First-principles data

## CdZn2S3(10-10) surface [P31m, trigonal], slab thickness = 11.7 Å
r2SCAN+D3(BJ)-ATM results
theoretical band gap: 2.58 eV

## ZrVSe4 [P2/m, monoclinic], two-dimensional (2D) nanosheet, 2L
HSE06+D3(BJ) results
theoretical band gap: 0.00 eV

## SrTa2O6 [P-31m, trigonal]
HSE06 results
theoretical band gap: 6.04 eV
experimental value: SrTa2O6 (phase not stated): band gap = 4.4 eV (powder)

## YTaN2O [Pmc21], (010) surface, 10.9 Å film
HISS results
theoretical band gap: 3.45 eV
experimental value: bulk YTaN2O (alloy, Pnma): band gap = 2.1 eV (diffuse reflectance)

## HfCoAl2(001) surface [Cmcm, orthorhombic], slab thickness = 9.9 Å
PBEsol results
theoretical band gap: 0.00 eV

## BaInSb [Pnma]
LDA results
theoretical band gap: 0.00 eV

## BaScCuTe3(001) surface [P21/m, monoclinic], slab thickness = 9.2 Å
PBEsol results
theoretical band gap: 0.70 eV

## CaLa2Cu3 [P4/mmm, tetragonal]
r²SCAN results
theoretical band gap: 0.00 eV